DFT results

crystal	symmetry	case	theory	remark	result	measured
RbKZnSn	P21/m	+1.2% biaxial strain in the (001) plane	r2SCAN+D3(BJ)-ATM	-	mean atomic volume 36.7 Å^3/atom	-
RbHS	I4/m	-	HSE06	-	theoretical bandgap energy 4.37 eV	-
Nb3C	Immm	-	r2SCAN	-	formation energy -0.30 eV atom⁻¹	-
HfZrS4	P2/m	-	r2SCAN+rVV10	-	theoretical bandgap energy 1.17 eV	-
TaNb2W2Mo	Cmmm	-	PBEsol	without LO-TO splitting	highest optical phonon frequency at Γ 242 cm⁻¹	-
LaFeGa5	P4/mmm	on the lattice of ScFeGa5	r2SCAN	-	density of electronic states g(E) within roughly 0.2 eV on either side of the Fermi level 0.435 states/eV per atom	-
SrAsH	P21/m	-	PBEsol0+SOC	-	theoretical bandgap energy 1.59 eV	-
thenardite-type Cd2SiO4	-	-	PBEsol	without LO-TO splitting	highest optical phonon frequency at Γ 911 cm⁻¹	-
CaSiN2	I-42d	-	PET-OMat-S+D3(BJ) (machine-learned potential)	-	incompressibility 137 GPa	-
CoO	P42/mmc	on the lattice of CrO	r2SCAN	doubtful: the cells may be in different spin or electronic states, so their differences needn't come from the stated change	minimum optical phonon frequency ω_min at the Γ point (imaginary modes negative) 160.4 cm⁻¹	-
Ca2AgSn	Fm-3m	-	PET-OMAD-S (machine-learned potential)	-	incompressibility 41 GPa	-
gamma′-Ni3Al	Pm-3m	+1.6% biaxial strain in the (001) plane	EAM (force field)	-	mean atomic volume 11.0 Å^3/atom	-
CdI2-type HfSe2	-	-2.4% uniaxial strain along [11-20], other dimensions held	r2SCAN+D3(BJ)	-	theoretical lowest direct band-gap energy E_dir 1.548 eV	unstrained HfSe2 (1T, P-3m1): smallest direct gap 2.02 eV (reflectivity)
Zn2AlBiO6	R3	-3% biaxial strain in the (11-20) plane	PBEsol	doubtful	static dielectric constant ε_0 15.6	-
NaLi2As	Fm-3m	-	vdW-DF-cx	without LO-TO splitting	highest optical phonon frequency at Γ 328 cm⁻¹	-
LaZn3Si	P4mm	-	r2SCAN	-	theoretical density 6.421 g/cm^3; mean NN distance 2.642 angstrom; a-axis length 4.150 angstrom; lattice parameter c 5.454 angstrom; average distance from the Zn site to its first coordination shell 2.537 angstrom	-